Ag2ZnSiO4 (Pc), -3% equibiaxial strain in (001) by PET-MAD-S 1.6 (machine-learned potential) → mean atomic volume 12.7 Å³ per atom [experiment: unstrained Ag2ZnSiO4 (Pc): volume = 12.98 Å³/atom (diffraction)]
Cd3Zn4S6Se (R3m) by PET-MAD-S 1.6 (machine-learned potential) → mean atomic volume 22.4 Å³ per atom
Be3Mg5S6Se2 (P3m1) by DFT-r2SCAN → mean atomic volume 20.2 Å³ per atom
TiZn2 (P-62m) by DFT-PBEsol → mean atomic volume 14.5 Å³ per atom [experiment: TiZn2 (P63/mmc): volume = 15.19 Å³/atom (diffraction)]
Ge4Si (C2/m) by PET-OMAD-S (machine-learned potential) → mean atomic volume 22.1 Å³ per atom
CuInSn (P4/nmm) by r2SCAN+rVV10 → mean atomic volume 21.2 Å³ per atom
InAl4Sb5 (I-4m2) by DFT-r2SCAN → mean atomic volume 30.5 Å³ per atom
In4GeSb2S (I-42m) by DFT-HSE06 → mean atomic volume 31.4 Å³ per atom
CuYO2 (C2/m) by MACE-MPA-0 (machine-learned potential) → mean atomic volume 15.9 Å³ per atom
Sc3OsRuAu (I4/mmm) by DFT-r2SCAN → mean atomic volume 17.3 Å³ per atom
Ga5As4Sb (Imm2) by DFT-r2SCAN → mean atomic volume 23.9 Å³ per atom
Sc3SiO (Pm-3m) by DFT-PBEsol → mean atomic volume 15.5 Å³ per atom
Hf2WB2 (P4/mbm) by DFT-r2SCAN → mean atomic volume 13.3 Å³ per atom
TiNbO4 (I-4m2), +1% strain applied along the [001] axis by DFT-r2SCAN → mean atomic volume 12.4 Å³ per atom
BaPbPtO3 (C2/m) by DFT-PBEsol → mean atomic volume 16.5 Å³ per atom
TiW3CN3 (Pmm2) by DFT-r2SCAN → mean atomic volume 10.1 Å³ per atom
Ge4C (R3m) by DFT-HSE06 → mean atomic volume 18.4 Å³ per atom
Sr2HfO4 (Pbam), -3% equibiaxial strain in (001) by PET-OMat-S (machine-learned potential) → mean atomic volume 14.5 Å³ per atom
Ti3Sn (Pm-3n) by DFT (LDA) → mean atomic volume 16.7 Å³ per atom
Zr2VB4 (Immm), +2.4% equibiaxial strain in (001) by DFT-r2SCAN → mean atomic volume 11.4 Å³ per atom
CaLaZn (I4mm) by SevenNet-l3i5 (machine-learned potential) → mean atomic volume 30.9 Å³ per atom
AuPdIn2 (Pm) by N12 → mean atomic volume 19.2 Å³ per atom
Cd5Se3Te2 (Imm2), +0.8% equibiaxial strain in (010) by PET-OMAD-S+D3(BJ) (machine-learned potential) → mean atomic volume 29.6 Å³ per atom
Ba2HFCl2 (P-4m2) by DFT-r2SCAN → mean atomic volume 23.3 Å³ per atom